DFT results

| crystal | symmetry | case | observed | functional | remark | result |
|---|---|---|---|---|---|---|
| CoAgCu6 | P4/mmm, #123 | under biaxial strain of -2% in the (001) plane | - | EAM (force field) | - | volume per atom 12.5 Å3/atom |
| Ga2SeS | P-6m2, #187 | under 2 GPa | - | r2SCAN+rVV10 | - | computed E_g (direct) 1.681 eV |
| Mg3ZnO4 | Cmmm, #65 | under biaxial strain of +1.2% in the (001) plane | - | AM05 | - | volume per atom 9.8 Å3/atom |
| CuInAl | F-43m | on the lattice of AuInAl | - | SCAN | - | electronic density of states near the Fermi level (within about 0.2 eV) 0.338 states/eV per atom; mean Fermi speed 12.01 10⁵ m/s |
| 2H-WSe2 | P63/mmc | - | highest zone-centre phonon 310 cm⁻¹ (resonant Raman scattering) | LDA | without LO-TO splitting | highest-frequency Γ mode without LO–TO splitting 310 cm-1 |
| Sn2SiGe3 | Cm, #8 | - | - | PET-OMAD-S (machine-learned potential) | - | B_0 56 GPa |
| NbWS2Se2 | - | freestanding sheet | - | LDA | - | electronic density of states near the Fermi level (within about 0.2 eV) 0.543 states/eV per atom |
| GeBi2Te4 | - | freestanding sheet | - | PBE | - | computed bandgap energy 0.44 eV |
| WMoN2 | Pmm2 | - | - | AM05 | - | ΔE_f -0.53 eV/atom |
| Sn4S5Se3 | P3m1 | - | - | PBE+D3(BJ) | - | volume per atom 23.7 Å3/atom |
| InGa3Al2As6 | P3m1, #156 | under biaxial strain of -1% in the (11-20) plane | - | GFN1-xTB (tight binding) | - | total energy per atom referenced to zero strain 0.663 meV per atom; mean in-plane stress σ_∥ (positive = tensile) -0.486 GPa |
| beta-cristobalite silicon dioxide | I-42d, #122 | under biaxial strain of -0.5% in the (001) plane | - | BKS (force field) | doubtful | total energy per atom referenced to zero strain 0.150 meV per atom; mean in-plane stress σ_∥ (positive = tensile) -0.187 GPa |
| La2Ni5Si4 | Fmmm | - | - | PBE | - | length of lattice vector a 5.572 angstrom; cell length b 9.786 angstrom; lattice parameter c 12.92 angstrom |
| indium(III) nitride | F-43m, #216 | +1.5% uniaxial deformation along [110] | unstrained InN (P63mc): volume 15.39 Å³/atom (diffraction) | GFN1-xTB (tight binding) | - | volume per atom 17.5 Å3/atom |
| MnPtPd2Fe4 | Pmmm | - | - | MACE-MPA-0 (machine-learned potential) | - | volume per atom 13.7 Å3/atom |
| Al2TeSe | R3m | - | - | PET-OMat-S+D3(BJ) (machine-learned potential) | without LO-TO splitting | highest-frequency Γ mode without LO–TO splitting 440 cm-1 |
| Zr3MoSi4 | Pm, #6 | - | - | PBE | - | avg. NN distance at the Zr site (7 neighbors) 2.756 angstrom |
| alpha-sodium molybdate | - | -1% uniaxial deformation along [001] | unstrained Na2MoO4 (Fd-3m): volume 13.50 Å³/atom (298 K, diffraction) | LAK | - | volume per atom 13.1 Å3/atom |
| SnPtS2Se2 | P2/m, #10 | - | - | PBE+D3(BJ) | - | ΔE_f -0.46 eV/atom |
| zinc-blende gallium(III) phosphide | F-43m, #216 | - | band gap 2.35 eV (zincblende, 0 K) | HSE03 | - | computed bandgap energy 2.10 eV |
| Cr4S3Se3 | R3, #146 | +1.6% uniaxial deformation along [0001] | - | PBE | - | computed E_g (direct) 0.171 eV |
| LaNiZn | P-62m, #189 | - | - | PBEsol | - | ΔE_f -0.37 eV/atom |
| Y2Ge2Te5 | P-3m1 | - | - | LDA | without LO-TO splitting | highest-frequency Γ mode without LO–TO splitting 197 cm-1 |
| Cs4HfTiCl12 | R-3m, #166 | under 8 GPa | - | HSEsol | - | computed bandgap energy 3.45 eV |